According to HSE03, AlBa3As3 (space group Cmce, no. 64) has a calculated widest gap near the Fermi level of 1.050 eV and a calculated gap between filled and empty levels of 1.050 eV.
According to HSE06@PBE, neutral oxygen in an interstitial position in ordered Ge0.625Si0.375 (space group P3m1, no. 156) (calculated in a cell of 48 atoms) has a calculated widest gap near the Fermi level of 0.707 eV and a calculated gap between filled and empty levels of 0.707 eV.
Measurements on Cs2O (R-3m) find a band gap of 2.0 eV (n-type). At the HSE06 level, anti-CdCl2-type Cs2O (space group R-3m) (under +2% of biaxial strain in the (0001) plane) shows a calculated widest gap near the Fermi level of 1.855 eV and a calculated gap between filled and empty levels of 1.855 eV.
Measurements on SnSSe (alloy, P-3m1) find a band gap of 1.59 eV (nanostructure, diffuse reflectance). According to PBE0@PBE, SnSSe (space group P3m1) has a calculated widest gap near the Fermi level of 1.722 eV and a calculated gap between filled and empty levels of 1.722 eV.